Simulation summary

[r2SCAN+rVV10] cubic Ba4Pb3 (I-43d): V/N = 42 Å3/atom
[DFT-HSE06] vacancy-ordered double perovskite Cs2ZrBr6 (Fm-3m): calculated Eg^dir = 3.88 eV [expt.: Cs2ZrBr6 (Fm-3m): optical gap = 3.76 eV (nanostructure, UV-visible absorption onset)]
[DFT-r2SCAN] rhombohedral Hf2In7C (R-3m): mass per unit volume = 8.49 g/cm^3, E_coh = 3.99 eV atom⁻¹, electronic density of states at the Fermi level N(EF) = 0.46 per eV per atom
[r2SCAN+rVV10] Ti2CSb2 (R-3m): net magnetic moment μ = 0.0 Bohr magnetons per atom
[PBE, from the Fermi surface] D03 Fe3Ge: direction-averaged plasma frequency = 4.43 eV
[r2SCAN+rVV10] tetragonal KRu2As2 (I4/mmm): mass per unit volume = 6.18 g/cm^3, decomposition energy (negative if stable) = -52 meV per atom, E_coh = 4.55 eV atom⁻¹, electronic density of states at the Fermi level N(EF) = 0.48 per eV per atom
[r2SCAN+rVV10] tetragonal Ba2H2ICl (P4mm): static relative permittivity = 9
[r2SCAN+rVV10] Cs2NbBr6 (Fm-3m): electric field gradient Vzz at the Br site = 16.47 10²¹ V/m², bromine quadrupole asymmetry parameter = 0.36, ⁷⁹Br NQR frequency = 62.8 MHz, ⁷⁹Br nuclear quadrupole coupling constant = 123.0 MHz
[r2SCAN+rVV10] rhombohedral Mg2ScNbO6 (R3): mass per unit volume = 4.29 g/cm^3, E_coh = 6.41 eV atom⁻¹
[HSE06+D3] AuGaS3 (Pmma): V/N = 21 Å3/atom
[DFT-r2SCAN] tetragonal Cs2RhH5 (P4/mmm): splitting between the top two valence bands at the VBM = 0.00 eV, minimum CB to CB+1 separation ΔE_min around the CBM = 1.80 eV, closest approach in energy of the top valence band to the next lower band around the VBM = 0.00 eV, n-type Fermi surface complexity factor Nv*K* = 6.6
[G0W0 with spin-orbit coupling] orthorhombic CsSnI2Cl (Pnma): calculated electronic band gap = 3.5 eV